Simulation summary

formula; space group; case; expt.; method; remark; result
tetragonal SrHfO3; I4/mcm; carbon atom occupying an oxygen lattice site (6-fold site), substituted fraction x = 1/18; -; r²SCAN+rVV10; -; "net spin moment of the cell 2 μB; largest spin moment on one atom 1.141 μB"
tetragonal Mg4PdAl; I422; (100) facet, 13.4 Å thin film; -; r²SCAN+rVV10; doubtful: it includes the strain energy of another functional's geometry; surface energy 1.09 J/m²
CaPt2In7; I4/mmm; neutral In vacancy (5-fold site), 30-atom cell; -; r²SCAN+SOC; -; density of states within about 0.4 eV of the Fermi level 0.387 states/eV per atom
tetragonal TiTa5Ni2; P-4m2; -; -; r²SCAN; -; energy of formation -0.11 eV per atom
orthorhombic ScCuHfS4; Imma; arsenic atom occupying a sulfur lattice site (next to 1 Cu, 1 Hf and 2 Sc), substituted fraction x = 1/16; -; PET-OMat-S (machine-learned potential); -; substitution energy 2.50 eV
monoclinic TeS2; C2; 2D sheet, 2 monolayers; -; LDA; -; ionization potential 5.81 eV
fluorite-type PtSn2; -; (311) facet, 7.8 Å thin film; -; HSE; -; density of states within about 0.2 eV of the Fermi level 0.332 states/eV per atom
Ruddlesden-Popper Ba2ZrO4; I4/mmm; hydrogen atom occupying an oxygen lattice site (next to 2 Zr), substituted fraction x = 1/20; -; HSE; -; "calculated widest gap near the Fermi level 4.536 eV; calculated gap between filled and empty levels 0.000 eV"
sillimanite (Al2SiO5); Pnma; -; band gap 9.1 eV (single crystal, XPS valence edge plus core-level electron energy loss onset); RS-DDH; -; "calculated widest gap near the Fermi level 8.915 eV; calculated gap between filled and empty levels 8.915 eV"
monoclinic WSnS2Te2; Cm; 2D sheet, 3 monolayers; -; HSE; doubtful; work function 5.44 eV
hexagonal TaNi6Ga; P-6m2; -; -; r²SCAN; -; density of states within about 0.4 eV of the Fermi level 0.591 states/eV per atom
TiAl2; I41/amd; -; -; PET-MAD-S 1.6 (machine-learned potential); -; energy of formation -0.47 eV per atom
hexagonal Ti2Co3Si; P6_3/mmc; (10-10) facet, 8.3 Å thin film; -; HSE; -; calculated band gap 0.00 eV
orthorhombic SrSnZnSb2; Cmc2_1; -; -; MACE-MPA-0 (machine-learned potential); -; bulk modulus 37 GPa
monoclinic SrYZn2Ga2; C2/m; tantalum atom occupying a strontium lattice site, substituted fraction x = 1/4; -; r²SCAN; -; "lattice constant a 7.783 Å; lattice constant b 4.362 Å; lattice constant c 7.282 Å; mean distance from the doped site to its 14 nearest neighbours 3.147 Å; change in volume per atom -7.913 %"
NaYSSe; R3m; -; -; MACE-MPA-0 (machine-learned potential); -; bulk modulus 38 GPa
orthorhombic Ta2NbW3Mo6; Immm; (001) facet, 6.7 Å thin film; -; GGA-PBEsol; -; surface energy 3.35 J/m²
monoclinic BaCoSO; P2_1/m; sodium atom occupying a barium lattice site, substituted fraction x = 1/8; -; BEEF-vdW; -; "net spin moment of the cell 0.991 μB; largest spin moment on one atom 2.356 μB"
monoclinic FeTa2S6; C2/m; -; -; PBEsol+DMFT; -; "largest lasting moment of a d shell in the paramagnet 2.106 μB; largest instantaneous moment of a d shell 2.392 μB"
orthorhombic IrNi3Ge2; Pmc2_1; aluminum atom occupying a germanium lattice site (next to 4 Ir and 5 Ni), substituted fraction x = 1/8; -; r²SCAN+rVV10; -; substitution energy -0.81 eV
tetragonal NaPoSe2; I4_1/amd; (101) facet, 16.0 Å thin film; -; r²SCAN+D3(BJ)+SOC; doubtful: it includes the strain energy of another functional's geometry; surface energy 0.40 J/m²
RhTeBr; P21/m; -; -; HSE06+D3; -; volume 24.2 Å³ per atom
tetragonal CaLa2In9; P4/mmm; neutral indium monovacancy (site 2 of 4), 24-site supercell; -; GGA-PBEsol; -; density of states within about 0.4 eV of the Fermi level 0.565 states/eV per atom
tetragonal HoAgTe2; P-42_1m; (100) facet, 3.5 Å thin film; -; WC; -; largest spin moment on one atom 4.046 μB
hexagonal InGaS3; P6_1; silicon atom occupying a gallium lattice site, substituted fraction x = 1/6; -; GGA-PBEsol; -; substitution energy 1.00 eV
trigonal La10Ge3As3; P31m; neutral hydrogen at an interstitial site, 48-atom supercell, referenced to the pure elements; -; r²SCAN; -; defect formation energy -1.11 eV
monoclinic Au3In2Sn; P2_1/m; -; -; HSE03; -; calculated band gap 0.00 eV
Rh4Ni; I4/mmm; -; -; r²SCAN; -; calculated band gap 0.00 eV
CuIn2Sn2; C2/c; -; -; HSE; -; calculated band gap 0.00 eV
monoclinic Ti4Nb3; P2_1/m; neutral titanium on the niobium site (site 2 of 3), 28-atom supercell, Nb-rich conditions; -; WC; doubtful: it includes the strain energy of another functional's geometry; defect formation energy 0.01 eV
tetragonal HfNb2CN2; I4mm; (110) facet, 4.4 Å thin film; -; rev-vdW-DF2; doubtful: it includes the strain energy of another functional's geometry; surface energy 1.83 J/m²
CaGa4; I4/mmm; (100) surface, 8.6 Å film; -; LDA; doubtful: it includes the strain energy of another functional's geometry; surface energy 0.86 J/m²